crystal; symmetry; case; theory; bulk modulus B [GPa]; observed
BiNb6Sn; Pm-3; -; DFT-PBEsol; 176; -
CeO7P2; R-3; no spin; DFT-r2SCAN; 23; -
perovskite yttrium scandate; -; -; DFT-r2SCAN; 178; -
ClN3Rb2; C2/m; -; r²SCAN+rVV10; 17; -
neodymium disilicate (Nd2Si2O7); P2_1/c; -; DFT-r2SCAN; 111; -
GeO6PbTe; P312; -; DFT-r2SCAN; 116; -
LiMg; Fd-3m; -; DFT-r2SCAN; 26; -
AgHf2Na3O6; C2/m; -; DFT-r2SCAN; 99; -
LaLuO6Sc2; Pmc2_1; -; DFT-r2SCAN; 172; -
CaCu4P2; P42/mnm; -; DFT-r2SCAN; 115; -
B2Mg2Rh5Si; P4/mbm; -; DFT-r2SCAN; 219; -
FrUTaO6; P21; -; DFT-r2SCAN; 88; -
AsBa2Cl; P6_3/mmc; -; r²SCAN+rVV10; 31; -
γ-magnesium hydride; -; -; DFT-r2SCAN; 51; bulk modulus 44 GPa (295 K)
CaIn2N2; P6_3/mmc; -; DFT-r2SCAN; 107; -
GaNi; P2_13; -; DFT-r2SCAN; 165; -
ClFHRb; Pmc2_1; -; DFT-r2SCAN; 15; -
B4Co4La; P4_2/n; -; DFT-r2SCAN; 210; -
Ag5Yb; F-43m; -; DFT-r2SCAN; 82; -
O10PV3; P-4; -; r²SCAN+rVV10; 49; -
cubic boron arsenide; -; -; DFT-r2SCAN; 141; bulk modulus 148 GPa (cubic)
barium hexafluorosilicate (BaSiF6); R-3m; -; r²SCAN+rVV10; 68; -
Po3Sn4Te; Pm-3m; -; DFT-r2SCAN; 43; -
Ho2O8PV; I-4m2; -; DFT-r2SCAN; 151; -
Al2B2Mo2Ni; Cmmm; -; DFT-r2SCAN; 224; -
ordered Cs0.5Rb0.5C; Pnma; -; DFT-r2SCAN; 18; -
HfN4NaZr2; Cmmm; -; DFT-r2SCAN; 212; -
F6NiZn; R-3; -; r²SCAN+U; 48; -
corundum-type rhodium(III) oxide; -; -; DFT-r2SCAN; 251; -
TaVO5; P4/n; -; DFT-r2SCAN; 53; -
BeCo4GaSi2; P4/mmm; -; DFT-r2SCAN; 226; -
B6CeCr2; Immm; -; DFT-r2SCAN; 249; -